| formula | space group | system | method | remark | result | expt. |
|---|---|---|---|---|---|---|
| Ba2Sr2Pd | P4/mmm | neutral Sr vacancy (10-fold site), 30-atom cell, from the pure elements | GGA-PBEsol | - | defect formation enthalpy ΔHf 1.36 eV | - |
| C₅TaTi₅ | P-1 | neutral native Ta interstitial, 33-atom cell | GGA-PBEsol | - | density of states within about 0.4 eV of the Fermi energy 0.322 states/eV per atom | - |
| (001)-oriented Co₄FeNi₇ surface | P-1 | 6.0 Å film | r²SCAN | - | WF 4.99 eV | - |
| (100)-oriented Ni₆PdPt₂ surface | P4₂/mnm | 11.5 Å film | GGA-PBEsol | - | avg. NN distance rNN 2.446 Å; film thickness (nucleus to nucleus) 10.20 Å; shortest nearest-neighbor distance 2.318 Å | - |
| K₃Li₂Na₂RbTe₄ | Fmm2 | - | HSE06 | doubtful | hole effective mass (harmonic mean over directions) 0.735 m_0 | - |
| AlAsSe₃ | C2/m | neutral missing Se atom (next to 2 Al and 1 As), 30-atom cell, from the pure elements | LDA | doubtful: it includes the strain energy of another functional's geometry | defect formation enthalpy ΔHf 1.85 eV | - |
| AlCsF₆Hg | P312 | neutral H interstitial, 27-atom cell | HSE06 | doubtful | computed largest energy gap near the Fermi level 2.805 eV | - |
| GaTi₃ | Pm-3m | - | GGA-PBEsol | - | volume 15.7 Å3/atom | GaTi3 (P63/mmc): volume = 16.54 Å³/atom (diffraction) |
| NiPd₂Sc₄Zn | R-3m | neutral missing Ni atom, 32-atom cell | SG4 | - | density of states within about 0.4 eV of the Fermi energy 0.781 states/eV per atom | - |
| Hf3WC4 | C2/m | (010) surface, 8.0 Å film | HISS | - | density of states within about 0.2 eV of the Fermi energy 0.225 states/eV per atom | - |
| Cu₂Nb | P6/mmm | - | HSE06 | - | computed band gap 0.00 eV | - |
| (110)-oriented FeNi₃ surface | P4/mmm | 3.5 Å film | BEEF-vdW | - | net spin moment 1.26 μ_B/atom | - |
| (100)-oriented Hf₂NiSi₂ surface | P4/mbm | 9.2 Å film | mBEEF | - | WF 3.76 eV | - |
| CdSe₃Zn₂ | P3m1 | Cu dopant on a Zn site (site 1 of 2), 1 in 8 | GGA-PBEsol | doubtful | total magnetic moment per cell 0.446 μ_B; maximum local spin moment 0.115 μ_B | - |
| CoSiTi | P-62m | - | HSE12 | - | density of states within about 0.4 eV of the Fermi energy 0.277 states/eV per atom | - |
| NiSnSb | R-3m | - | rMS-RPBEl | - | ΔHf -0.16 eV/atom | - |
| Ag₃Ba₂Ge₂In₂Li | Pmm2 | - | r²SCAN | - | mass per unit volume 6.519 g/cm^3; avg. NN distance rNN 2.875 Å; lattice parameter a 4.711 Å; lattice parameter b 4.733 Å; lattice constant c 11.20 Å; avg. distance from In to its 4 NNs 2.807 Å | - |
| HfZr3TiN5 | I4mm | O substituting for N (next to 1 Hf, 1 Ti and 4 Zr), 10% O | GGA-PBEsol | - | density of states within about 0.4 eV of the Fermi energy 0.368 states/eV per atom | - |
| Ba2YS3 | C2/m | - | GGA-PBEsol | - | Debye temperature (elastic) 301.2 K | - |
| Al5P4Sb | Cm | (010) surface, 4.0 Å film | HSE12s | - | ionization potential (IP) 6.25 eV | - |
| AsSc | P6₃/mmc | neutral missing Sc atom, 32-atom cell, Sc-rich | r²SCAN | - | defect formation enthalpy ΔHf 5.77 eV | - |
| ZrAuGa | P-6m2 | - | HISS | - | computed band gap 0.00 eV | - |
| CdCrIO₆ | P312 | - | LDA | not the ground state; doubtful: the moment doesn't fit the electron count, so bands are partly filled on this k-mesh | maximum local spin moment 2.801 μ_B | - |
| AsSc₂Se | P6₃/mmc | - | GGA-PBEsol | - | single-crystal elastic constant C33 165.9 GPa; single-crystal elastic constant C44 77.67 GPa; ν_VRH 0.232 | - |
| GeMg₂O₈Sn₂ | C2/m | - | vdW-DF3-opt1 | - | computed band gap 2.31 eV | - |
| C₂N₄Si | Pn-3m | Cu dopant on a Si site, 1 in 4 | HLE16 | - | total magnetic moment per cell 3.001 μ_B; maximum local spin moment 0.452 μ_B | - |
| ordered Cd₀.₇₅Hg₀.₂₅Te | Pmm2 | - | HSE06 | - | computed largest energy gap near the Fermi level 1.112 eV; computed energy separation between the highest filled and lowest empty states 1.112 eV | Cd0.75Hg0.25Te (alloy, F-43m): optical gap = 1.15 eV (film, electrodeposited as x = 0.72, annealed at 300 C with Hg loss, optical absorption) |
| Pt₂S₈SnZr | P-3m1 | neutral antisite Pt on the S sublattice (site 2 of 4), 36-atom cell | rev-vdW-DF2 | - | computed largest energy gap near the Fermi level 0.519 eV; computed energy separation between the highest filled and lowest empty states 0.519 eV | - |
| Ge₇Ti₄Zn | I-4m2 | neutral antisite Ge on the Ti sublattice (10-fold site), 48-atom cell, from the pure elements | GGA-PBEsol | - | defect formation enthalpy ΔHf 3.66 eV | - |
| BIr₆Ti₂ | P4/mmm | neutral antisite Ir on the Ti sublattice, 36-atom cell | HSE06 | - | density of states within about 0.4 eV of the Fermi energy 0.430 states/eV per atom | - |
| K2NiF4-type Ca₂O₄Si | - | Mg dopant on a Ca site, 1 in 10 | DD-RSH-CAM | - | computed largest energy gap near the Fermi level 8.119 eV; computed energy separation between the highest filled and lowest empty states 8.119 eV | - |
| (100)-oriented ordered Mg₀.₅Hg₀.₅Se surface | Pna2₁ | 11.1 Å film | HSE06 | - | computed band gap 2.15 eV | - |